| formula | symmetry | case | experiment | method | remark | result |
|---|---|---|---|---|---|---|
| Ti3P4 | Pnma | - | - | PBEsol | - | formation energy -0.93 eV per atom |
| CsScTe2 | P63/mmc | - | - | PBEsol | doubtful | mean electronic relative permittivity 8.537; mean lattice thermal conductivity at 300 K 1.915 W/(m K); lattice thermal conductivity across the c axis at 300 K 2.076 W/(m K); lattice thermal conductivity along the c axis at 300 K 1.591 W/(m K); mean lattice thermal conductivity at 300 K with a single isotope of each element 1.925 W/(m K); long-wavelength refractive index (mean over directions) 2.922 |
| InGaB3As5 | Cm | - | - | HSE06 | - | computed smallest direct gap 0.913 eV |
| Cu3Au-type TiIr3 | - | +1% biaxial strain in the (111) plane | unstrained TiIr3 (Pm-3m): volume 14.21 Å³/atom (diffraction) | HSE06 | - | volume 14.3 Å³ per atom |